DFT results

Within AM05, a sheet of 2H-WSSe in P63mc (1 layer) (remark: doubtful) is found to have an ionization energy of 5.71 eV.
Within DFT (PBEsol), the (100) surface of SmOCl in P4/nmm (3.9 Å film) is found to have a workfunction of 5.61 eV.
Within DFT (PBE), Ga4AlP5(1 0 0) in I-4m2, no. 119 (slab thickness = 3.9 Å) is found to have a surface energy per unit area of 0.60 J m-2.
willemite-II Si3N4 was studied in revPBE, where its computed largest eigenvalue gap in the neighborhood of the Fermi level equals 3.975 eV and its computed energy gap between occupied and unoccupied states equals 3.975 eV. In experiments on Si3N4 (amorphous), the band gap is 5.0 eV (approximate value).
A neutral In vacancy (site 1 of 3) in In3AlN4 in P3m1 (32-atom cell) was studied in DFT-LDA (remark: doubtful: the moment doesn't fit the electron count, so bands are partly filled on this k-mesh), where its cell spin magnetic moment equals 2.775 μB and its largest single-site spin moment (m_max) equals 0.657 μB.
Within DFT-LDA, L10-ordered MnGa(1 1 0) (slab thickness = 3.8 Å) is found to have a density of states N(E) averaged over approximately EF ± 0.2 eV of 1.098 states/eV per atom, a spin polarisation near the Fermi level of -67.37 % and a largest single-site spin moment (m_max) of 3.569 μB.
Within DFT (PBE), the neutral Sc self-interstitial in hexagonal Sc3In in P63/mmc, no. 194 (24-atom supercell) is found to have a density of states N(E) averaged over approximately EF ± 0.4 eV of 1.325 states/eV per atom.
Within DFT (PBE), Cd8TeSe6S in F-43m, no. 216 is found to have an E_f of -0.59 eV per atom.
Within DFT (PBE), ScAlO3(11-20) in R3c, no. 161 (slab thickness = 10.2 Å) is found to have a surface energy per unit area of 1.43 J m-2.
A 2D sheet of Sb2STe2 in R3m, no. 160 (3-layer stack) was studied in PBE+D3(BJ), where its energy of cleavage equals 0.58 J m-2.
Within HSE06@PBE, beta-Ga2O3(1 0 0) (slab thickness = 17.9 Å) is found to have an electron affinity (EA) of 4.41 eV. When it is measured, the electron affinity is 4 eV (single crystal, (100) face, photoemission spectroscopy).
Mo2Te3S in Cm, no. 8 was studied in HSE06@PBE, where its computed band-gap energy equals 1.02 eV.
GaAlN2(11-20) in R3m, no. 160 (slab thickness = 9.4 Å) was studied in PBE0@PBE, where its computed direct gap Eg,dir equals 4.163 eV.
Within PBE+D3(BJ), a neutral Zr vacancy defect in ZrTiS4 in P-3m1, no. 164 (referenced to the elemental phases, 24 atoms per supercell, biaxial ε∥ = +1% in (0001)) is found to have an E_f of 9.05 eV.
Within DFT (PBEsol), GeSiO4(1 1 0) in C2221, no. 20 (slab thickness = 15.0 Å) is found to have an ionization energy of 8.29 eV.
A (110) thin film of CuCl (thickness ≈ 9 Å) was studied in HSE06 hybrid DFT, where its electron affinity (EA) equals 3.67 eV.
Within DFT (PBEsol), a neutral Au vacancy defect (3-fold site) in Au2PbP2 in Cmcm, no. 63 (30 atoms per supercell, pure elements as reference) is found to have an E_f of 0.77 eV.
Within DFT (PBE), Ge-site Sn in PdNiGeSi in Pmm2, no. 25 (with 12.5% tin) is found to have a density of states N(E) averaged over approximately EF ± 0.4 eV of 0.303 states/eV per atom.
Within SevenNet-0 (machine-learned potential), CuTaS3(0 0 1) in Pnma, no. 62 (slab thickness = 17.5 Å) is found to have a surface energy per unit area of 0.17 J m-2.
hexagonal CdTe(11-20) (slab thickness = 9.4 Å) was studied in DFT (PBEsol), where its ionization energy equals 5.48 eV. Experimentally, CdTe (F-43m) has an ionisation energy of 5.8 eV.
Within DFT (PBE), N-site As (site 4 of 4) in Hf4ZrCN4 in R3m, no. 160 (with 25% arsenic) is found to have a density of states N(E) averaged over approximately EF ± 0.4 eV of 0.332 states/eV per atom.
LiNCO in Cm, no. 8 was studied in DFT (PBE), where its effective mass of electrons equals 0.70 m0.
A (010) thin film of LaBO3 (about 8 Å thick, with sulfur in place of the outermost oxygen) was studied in DFT (PBEsol), where its ionization energy equals 5.37 eV.
Within PET-OMAD-S (machine-learned potential), a neutral Sn vacancy defect (site 1 of 2) in MoReSn2S8 in P3m1, no. 156 (36 atoms per supercell, pure elements as reference) (remark: doubtful: it includes the strain energy of another functional's geometry) is found to have an E_f of 3.65 eV.
Within DFT (PBE), α-CdSO4(1 0 0) (slab thickness = 9.9 Å) is found to have an ionization energy of 7.59 eV.
A (001) thin film of CaAg (about 14 Å thick, with zinc in place of the outermost silver) was studied in DFT (PBEsol), where its avg. NN distance rNN equals 2.902 Å, its vertical distance between the top and bottom atoms equals 11.38 Å and its nearest-neighbor distance between a substituted site and the rest of the film equals 2.656 Å.
Sc3InAlN5(1 1 0) in I4mm, no. 107 (slab thickness = 8.8 Å) was studied in DFT-LDA, where its surface energy per unit area equals 1.18 J m-2.
rutile VO2(1 0 0) (slab thickness = 11.5 Å) was studied in DFT (PBE), where its workfunction equals 5.80 eV. Experiment gives VO2 (P21/c) a work function of 4.81 eV.
A neutral Y vacancy defect (site 1 of 2) in Y3Sc2InN6 in P2/m, no. 10 (24-atom supercell) was studied in DFT (PBEsol), where its average outward displacement of the defect's nearest neighbors equals 0.114 Å and its largest host-atom relaxation distance equals 0.137 Å.
Within rSCAN, a neutral Pb vacancy defect (site 2 of 2) in Pb4SnTe5 in C2/m, no. 12 (30 atoms per supercell, pure elements as reference) (remark: doubtful: it includes the strain energy of another functional's geometry) is found to have an E_f of 1.24 eV.
Within DFT (PBE), neutral Nb on the Y site (site 2 of 2) in Y2TaNbO8 in P2, no. 3 (24-atom supercell) (remark: doubtful) is found to have a largest single-site spin moment (m_max) of 1.122 μB.
Within PBE+rVV10L, CuBiOTe(1 0 0) in P4/nmm, no. 129 (slab thickness = 6.0 Å) is found to have a workfunction of 3.61 eV.